DFT results

When monoclinic Ba2LaTaO6 [#12] is calculated with HSE, the a is 10.51 Å, the unit-cell parameter b is 6.084 Å, the unit cell dimension c is 6.148 Å, the volumetric mass density is 7.133 g cm⁻³, the avg. NN distance r_NN is 2.176 Å and the cell angle beta (conventional cell) is 125.1 °. When tetragonal Ba2La2O5 [#123] is calculated with GGA-PBEsol, the lowest zone-centre optic mode frequency (negative when imaginary) is -122.3 cm-1, the mean clamped-ion dielectric constant is 4.516 and the zero-frequency electronic refractive index (directional average) is 2.125. We ran HSE06+D3 on triclinic C18H10Cl2O2S2 [#2] (uniaxial strain ∥ [100]: -1.5%) and found that its a is 3.883 Å, its unit-cell parameter b is 8.874 Å, its unit cell dimension c is 11.30 Å, its volumetric mass density is 1.690 g cm⁻³, its avg. NN distance r_NN is 1.264 Å and its minimum first-shell coordination distance d_min of O is 1.224 Å. In experiments on C18H10Cl2O2S2 (P-1), a = 3.861, b = 8.825, c = 11.232 Å (single crystal, 130 K, single-crystal X-ray diffraction, on the paper's own axes). When cubic Cu3AsS4 [#215] is calculated with r²SCAN, the formation energy is -0.28 eV atom⁻¹. As measured, Cu3AsS4 (Pmn21) has a formation enthalpy of -172.2 kJ/mol (powder, 298 K, EMF). We ran GGA-PBEsol on Ga4PBi3 [P-43m] (on the lattice of Ga4AsBi3) and found that its computed E_gap is 0.00 eV. When monoclinic C4H12Br4CuN2 [#15] (under 6 GPa) is calculated with MS0, the highest spin magnetic moment among all atomic sites is 0.523 Bohr magnetons. When Ni9ZnBi2 [P4/mmm] is calculated with GGA-PBEsol, the transverse sound velocity v_t of the polycrystalline aggregate is 2.509 km s⁻¹ and the Debye characteristic temperature from elastic data is 360.1 K. When tetragonal CsRbLi2Te2 [#99] is calculated with GGA-PBEsol, the single-crystal elastic constant C13 is 12.10 GPa, the single-crystal elastic constant C33 is 26.00 GPa, the single-crystal elastic constant C44 is 7.21 GPa, the polycrystalline Poisson's ratio ν (Hill average) is 0.264, the polycrystalline longitudinal elastic wave velocity v_l is 2.771 km s⁻¹ and the transverse sound velocity v_t of the polycrystalline aggregate is 1.569 km s⁻¹. We ran HSE on tetragonal LaIrSiP [#129] and found that its lowest zone-centre optic mode frequency (negative when imaginary) is 72.47 cm-1. When Sr2CuZn2Sb3 [P63/mmc] (at 2 GPa) is calculated with HSE12, the computed E_gap is 0.37 eV. We ran HSE on monoclinic MoNbAs3 [#12] ((100) plane strained biaxially by -1.6%) and found that its computed E_gap is 0.00 eV. When Cs2HfBr5I [I4mm] is calculated with SCAN (remark: doubtful: it includes the strain energy of another functional's geometry), the formation energy is -1.96 eV atom⁻¹. When tetragonal CoPtAgAl3 [#139] is calculated with LDA, the computed E_gap is 0.00 eV. We ran PBE0 on rhombohedral Cd2Zn3S3Se2 [#160] (+2.4% [0001] uniaxial strain, lateral dimensions fixed) and found that its computed E_gap is 2.80 eV. When MnRuRhGe [F-43m] (-3% biaxial strain in the (001) plane) is calculated with PBEsol+DMFT, the maximum PM-phase persistent d-shell moment is 3.565 Bohr magnetons and the max. instantaneous d moment is 3.729 Bohr magnetons. We ran SevenNet-l3i5 (machine-learned potential) on orthorhombic Mo2Co5Ni [#38] and found that its bulk elastic modulus is 245 GPa.